DFT results

Within AM05, NbP [I41md] is found to have a bulk modulus B of 206 GPa. Experimentally, it has a bulk modulus of 207 GPa (synchrotron XRD in a diamond anvil cell). CdCaAsI [Pmm2, No. 25] was studied in PBE, where its bulk modulus B equals 19 GPa. Within PET-OMat-S (machine-learned potential), the rubidium lithium telluride Rb2LiTe3 [Cmcm, No. 63] is found to have a bulk modulus B of 13 GPa. the bismuth gallium oxide BiGaO3 [P63/mmc, No. 194] was studied in SevenNet-0 (machine-learned potential), where its bulk modulus B equals 143 GPa. Within SCAN, B2 AgMg [Pm-3m] is found to have a bulk modulus B of 78 GPa. In experiments on it, the bulk modulus is 66 GPa. Within PET-OMat-S (machine-learned potential), the strontium manganese cobalt oxide Sr2MnCoO6 [P4/mmm, No. 123] is found to have a bulk modulus B of 122 GPa. Within MACE-MPA-0 (machine-learned potential), the indium aluminum oxide InAlO3 [R-3c, No. 167] is found to have a bulk modulus B of 176 GPa. ordered MoS0.5Se0.75Te0.75 [P3m1, No. 156] was studied in rVV10, where its bulk modulus B equals 47 GPa. Within PBEsol, ordered Sr0.5Ca0.5HfO3 [Fm-3m, No. 225] is found to have a bulk modulus B of 172 GPa. Within PBE, cubic perovskite NbBaO3 is found to have a bulk modulus B of 169 GPa. Within PBE, BaS2 [C2/c] is found to have a bulk modulus B of 35 GPa. In3Sb3Se4Te5 [Cm, No. 8] was studied in PET-OMat-S+D3(BJ) (machine-learned potential), where its bulk modulus B equals 36 GPa. Within PBEsol, the magnesium oxide MgO [P42/mnm, No. 136] (in the unit cell of ZnO) is found to have a bulk modulus B of 116 GPa. As measured, unstrained MgO (periclase, Fm-3m) has a bulk modulus of 160.3 GPa. A-La2O3 was studied in CHGNet 0.3.0 (machine-learned potential), where its bulk modulus B equals 114 GPa. When it is measured, the bulk modulus is 113 GPa (powder, high-pressure equation of state). Within PET-OMat-S (machine-learned potential), Sr2MnVO6 [P4/mmm] is found to have a bulk modulus B of 126 GPa. AlBNAs [P-6m2, No. 187] was studied in PET-MAD-S 1.6+D3(BJ) (machine-learned potential) (remark: doubtful: it relaxed to a cell whose proportions differ from the given one's by over 8%), where its bulk modulus B equals 74 GPa. the magnesium tin sulfide MgSnS2 [P4/mmm, No. 123] (in the unit cell of MgSnSe2) was studied in MACE-MPA-0 (machine-learned potential), where its bulk modulus B equals 34 GPa. TiN [Fm-3m] (on the lattice of ZrN) was studied in PBE, where its bulk modulus B equals 88 GPa. As measured, unstrained TiN (cubic, Fm-3m) has a bulk modulus of 325 GPa. the potassium magnesium manganese fluoride K2MgMnF6 [C2/m, No. 12] was studied in PBE, where its bulk modulus B equals 52 GPa. Hg6SeS2Te3 [P31m] was studied in Stillinger-Weber (force field), where its bulk modulus B equals 49 GPa. Ta5VC6 [C2/m] was studied in PET-OMat-S (machine-learned potential), where its bulk modulus B equals 308 GPa. Within PBE, the tantalum titanium nitride TaTiN2 [Imm2, No. 44] is found to have a bulk modulus B of 291 GPa. Within LDA, the tin copper oxide SnCuO2 [P4mm, No. 99] (remark: doubtful: it relaxed to a cell whose proportions differ from the given one's by over 8%) is found to have a bulk modulus B of 58 GPa. the lead sodium oxide PbNaO2 [P4/mmm, No. 123] was studied in PBE, where its bulk modulus B equals 91 GPa. the hafnium molybdenum nitride HfMoN2 [P-3m1, No. 164] was studied in SevenNet-0 (machine-learned potential), where its bulk modulus B equals 291 GPa. the silver copper bromide Ag2CuBr3 [P-3m1, No. 164] was studied in PBE+D3(BJ) (remark: doubtful: the cell is unstable against strain in DFT), where its bulk modulus B equals 50 GPa. Cs2FI [P4/mbm, No. 127] was studied in SevenNet-0 (machine-learned potential), where its bulk modulus B equals 16 GPa. Within PET-OMAD-S (machine-learned potential), ordered Al0.5Ga0.5Sb0.25As0.75 [Pm, No. 6] is found to have a bulk modulus B of 61 GPa. Au2CuSn intermetallic [P4mm, No. 99] was studied in PET-MAD-S 1.6 (machine-learned potential), where its bulk modulus B equals 97 GPa. Within r2SCAN, ordered AgInSe0.5S1.5 [C2, No. 5] is found to have a bulk modulus B of 56 GPa. TiCrN2 [Pmm2] was studied in SevenNet-l3i5 (machine-learned potential), where its bulk modulus B equals 312 GPa. CsGeFI2 [P4/mmm] was studied in PBEsol, where its bulk modulus B equals 29 GPa.